Simulation summary

Calculations on RbNaMg2P2 (P4mm) with SG4 yield a volume of 24.6 Å³ per atom.

Measurements on AlN (P63mc) find a volume of 10.43 Å³/atom (diffraction). Calculations on 3C-AlN with r2SCAN yield a volume of 10.4 Å³ per atom.

Calculations on Ge2 Sn1 (Imm2) with r2SCAN yield a volume of 26.7 Å³ per atom.

Calculations on Al2 Cu1 Ru3 (P3m1) with PET-OMAD-S (machine-learned potential) yield a volume of 13.6 Å³ per atom.

Calculations on Ga2 Ge1 O6 Zn1 (P-3m1) with MACE-MPA-0+D3(BJ) (machine-learned potential) yield a volume of 11.2 Å³ per atom.

Calculations on Sc2Pd2HgAu (Amm2) with r2SCAN yield a volume of 18.0 Å³ per atom.

Calculations on Ag1 Br1 Cl1 (P2_1/m) (+2% uniaxial strain along [010]) with rVV10 yield a volume of 26.4 Å³ per atom.

Experimentally, BAs (F-43m) has a volume of 13.63 Å³/atom (diffraction). Calculations on NaCl-type BAs with r2SCAN yield a volume of 12.2 Å³ per atom.

Calculations on TaPt (Cmcm) with r2SCAN yield a volume of 16.6 Å³ per atom.

With r2SCAN+rVV10, we obtain for Cu2 Mo1 (C2/c) a volume of 12.9 Å³ per atom.

Calculations on Cr1 Ir1 Ta2 (P4/mmm) with BEEF-vdW yield a volume of 15.7 Å³ per atom.

Calculations on Cu2 Ga1 Ti1 (P6_3/mmc) with rev-vdW-DF2 yield a volume of 13.9 Å³ per atom.

With PBEsol, we obtain for Pt5Sn (C2/m) a volume of 15.7 Å³ per atom.

With r2SCAN, we obtain for Rh3 Zn1 (Pmmm) a volume of 13.6 Å³ per atom.

Calculations on Ag1 Cu1 Ga2 S1 Te3 (Cm) (+3% biaxial strain in the (001) plane) with PBEsol yield a volume of 26.3 Å³ per atom.

Calculations on SrAgIn2Ge (I4mm) with r2SCAN yield a volume of 24.9 Å³ per atom.